Calculated properties

With PET-MAD-S 1.6+D3(BJ) (machine-learned potential), we obtain for BeLu2P2S (P-6m2) (remark: without LO-TO splitting) a highest-frequency Γ mode without LO–TO splitting of 919 1/cm. Calculations on an ultrathin sheet of vanadium disulfide with revPBE (remark: without LO-TO splitting) yield a highest-frequency Γ mode without LO–TO splitting of 417 1/cm. Calculations on Mg3CTe (Pm-3m) with PBEsol (remark: without LO-TO splitting) yield a highest-frequency Γ mode without LO–TO splitting of 518 1/cm. Calculations on vacancy-ordered double perovskite Rb2PtBr6 (Fm-3m) (on the lattice of K2PtBr6) with PBE (remark: without LO-TO splitting) yield a highest-frequency Γ mode without LO–TO splitting of 224 1/cm. With PET-OMAD-S (machine-learned potential), we obtain for Cd3MgSe3Te (P3m1) (remark: without LO-TO splitting) a highest-frequency Γ mode without LO–TO splitting of 299 1/cm. With PET-MAD-S 1.6 (machine-learned potential), we obtain for Li4CuAsF3 (P6/mmm) (remark: without LO-TO splitting) a highest-frequency Γ mode without LO–TO splitting of 626 1/cm. Measurements on GaN (F-43m) at ambient pressure find a highest zone-centre phonon of 552 cm⁻¹. With PET-OMat-S (machine-learned potential), we obtain for zinc blende gallium nitride (F-43m) (at 4.5 GPa) (remark: without LO-TO splitting) a highest-frequency Γ mode without LO–TO splitting of 533 1/cm. With PBEsol, we obtain for Mg3CdZn2Te6 (P3m1) (remark: without LO-TO splitting) a highest-frequency Γ mode without LO–TO splitting of 284 1/cm. Calculations on Au3Cd (Pm-3m) with PET-OMAD-S (machine-learned potential) (remark: without LO-TO splitting) yield a highest-frequency Γ mode without LO–TO splitting of 146 1/cm. Calculations on Zn6SSe4Te (P3m1) with Stillinger-Weber (force field) (remark: without LO-TO splitting) yield a highest-frequency Γ mode without LO–TO splitting of 426 1/cm. When PbTiO3 (tetragonal perovskite, P4mm) is measured, the highest zone-centre phonon is 626.8 cm⁻¹ (ceramic, 300 K, unpolarised Raman). With PBE, we obtain for PbTiO3 (R3m) (remark: without LO-TO splitting) a highest-frequency Γ mode without LO–TO splitting of 571 1/cm. Calculations on MnCoPd3Ni3 (P-4m2) with MACE-MPA-0 (machine-learned potential) (remark: not the ground state; without LO-TO splitting) yield a highest-frequency Γ mode without LO–TO splitting of 228 1/cm.